DFT results

| crystal | space group | system | theory | remark | volume [Å³/atom] | measured |
|---|---|---|---|---|---|---|
| MgCdSeTe | #9 | - | DFT (PBEsol) | - | 30.2 | - |
| AgCuSn | #139 | - | PET-OMAD-S (machine-learned potential) | - | 17.7 | - |
| NiAuTe | #216 | - | DFT (r2SCAN) | - | 19.0 | - |
| La<sub>2</sub>GaSi<sub>2</sub> | #127 | - | optPBE-vdW | - | 24.9 | - |
| Hg3Te2Cl2 | I213 | - | DFT (r2SCAN) | - | 30.2 | volume 29.01 Å³/atom (diffraction) |
| Mo<sub>3</sub>S<sub>5</sub>Se | #146 | - | GFN1-xTB (tight binding) | doubtful: it relaxed to a cell whose proportions differ from the given one's by over 8% | 19.0 | - |
| Ta<sub>2</sub>Si<sub>3</sub>C<sub>5</sub> | #156 | -2.25% [0001] uniaxial strain | MS-B86bl | - | 11.8 | - |
| SiSn | P63mc | - | GFN1-xTB (tight binding) | - | 27.5 | - |
| cesium magnesium tribromide | #194 | - | hybrid DFT (HSE06) | - | 34.2 | - |
| ZnGaAlS2O2 | C2 | - | hybrid DFT (HSE06) | - | 16.6 | - |
| Ba<sub>2</sub>Br<sub>5</sub> | #72 | under biaxial strain of -0.75% in the (001) plane | rev-vdW-DF2 | - | 33.0 | - |
| GePtO<sub>4</sub> | #65 | - | mBEEF | - | 10.1 | - |
| MgTi<sub>2</sub>C | #160 | - | DFT (LDA) | - | 14.8 | - |
| Sc<sub>2</sub>AlN<sub>3</sub> | #71 | -1% [001] uniaxial strain | DFT (PBEsol) | - | 10.3 | - |
| NiPd<sub>3</sub>Co<sub>4</sub> | #21 | - | optPBE-vdW | - | 12.9 | - |
| CaTi<sub>2</sub>Pt<sub>2</sub> | #139 | - | PET-OMat-S (machine-learned potential) | - | 20.4 | - |
| Nb<sub>2</sub>NiAl<sub>3</sub> | #194 | - | DFT (PBEsol) | - | 14.6 | - |
| Ba<sub>2</sub>NBr | #166 | - | DFT (LDA) | - | 27.2 | - |
| ordered RbCl<sub>0.25</sub>Br<sub>0.75</sub> | #221 | - | vdW-DF2 | - | 41.5 | - |
| Na<sub>2</sub>CaMgAs<sub>2</sub> | #115 | - | HISS | - | 26.3 | - |
| YTi<sub>2</sub>Mn<sub>3</sub> | #123 | - | mBEEF | doubtful: the cell isn't fully relaxed | 17.9 | - |
| Rb<sub>2</sub>AuCuSe<sub>2</sub> | #12 | - | hybrid DFT (HSE06) | - | 35.6 | - |
| CrS2 | Pa-3 | - | DFT (r2SCAN) | - | 16.0 | - |
| MgAuGa | #216 | - | DFT (LDA) | - | 19.0 | MgAuGa (P-62m): volume 17.62 Å³/atom (296 K, diffraction) |
| La<sub>3</sub>PbO<sub>2</sub> | #69 | - | SevenNet-0 (machine-learned potential) | - | 23.5 | - |
| TaNi<sub>6</sub>Si<sub>4</sub> | #187 | - | r2SCAN+rVV10 | - | 11.6 | - |
| magnesium metastannate | #63 | - | r2SCAN+D3(BJ) | - | 10.7 | - |
| TaWCu<sub>2</sub> | #6 | - | DFT (PBEsol) | - | 14.0 | - |
| PdPtH<sub>6</sub> | #148 | under biaxial strain of +0.8% in the (10-10) plane | DFT (PBEsol) | - | 8.1 | - |
| Zr<sub>3</sub>NbPd<sub>4</sub>Ga<sub>4</sub> | #8 | - | PET-OMat-S (machine-learned potential) | - | 17.0 | - |
| TiV<sub>2</sub>TaC<sub>4</sub> | #25 | - | PET-OMAD-S (machine-learned potential) | - | 9.6 | - |
| KGaSe<sub>2</sub> | #15 | under biaxial strain of +1.6% in the (001) plane | PET-OMAD-S (machine-learned potential) | - | 29.8 | - |